HSE12s run on rhombohedral NaN3 (space group R-3m) finished: calculated minimum direct band gap = 6.030 eV
PBEsol run on CaV2O6 (space group C2/c) finished: calculated minimum direct band gap = 3.173 eV
r2SCAN+D3(BJ) run on monoclinic WMo2S6 (space group Cm) finished: calculated minimum direct band gap = 0.989 eV
PBEsol run on rhombohedral InAlAsSb (space group R3m), (11-20) surface, 4.3 Å slab finished: calculated minimum direct band gap = 1.537 eV
PBEsol run on trigonal MgCd3SeTe3 (space group P3m1), (11-20) surface, 6.8 Å slab finished: calculated minimum direct band gap = 1.918 eV
HSE06 run on rhombohedral SnGe3Se3Te (space group R3m), (11-20) surface, 4.0 Å slab finished: calculated minimum direct band gap = 1.525 eV
HSE06 run on hexagonal SrCaGe (space group P-62m) finished: calculated minimum direct band gap = 0.267 eV
TM run on rhombohedral CdInSbS (space group R3m), (11-20) surface, 4.4 Å slab finished: calculated minimum direct band gap = 2.035 eV
MGGAC run on rhombohedral LiSbO3 (space group R-3c), (11-20) surface, 10.4 Å slab finished: calculated minimum direct band gap = 2.098 eV
r2SCAN+D3(BJ)-ATM run on rhombohedral InGaF6 (space group R-3), (11-20) surface, 5.2 Å slab finished: calculated minimum direct band gap = 4.682 eV
PBEsol run on scheelite-type ScVO4, (101) surface, 8.8 Å slab finished: calculated minimum direct band gap = 2.742 eV; vs experiment: bulk ScVO4 (I41/amd): optical gap = 3.49 eV (77 K, lowest band of the luminescence excitation spectrum)
r2SCAN+D3(BJ)-ATM run on orthorhombic Bi2SSe2 (space group Pnma), (010) surface, 8.1 Å slab finished: calculated minimum direct band gap = 1.972 eV
HSE06 run on tetragonal Cd2OS (space group I-42d), (110) surface, 7.7 Å slab finished: calculated minimum direct band gap = 2.087 eV
GAM run on trigonal MgZn3Te4 (space group P3m1), (11-20) surface, 4.3 Å slab finished: calculated minimum direct band gap = 2.638 eV; vs experiment: bulk MgZn3Te4 (alloy, F-43m): band gap = 2.4 eV (UV-vis-NIR transmittance)
r2SCAN run on OsTlO3 (space group R-3) (remark: doubtful: the gap is so narrow that the bands may be crossed or inverted) finished: calculated minimum direct band gap = 0.194 eV
HSE12 run on Ag2SO3 (space group P21/c), (001) surface, 14.1 Å film finished: calculated minimum direct band gap = 4.579 eV; vs experiment: bulk Ag2SO3 (P21/c): optical gap = 3.31 eV (powder, UV-vis diffuse reflectance)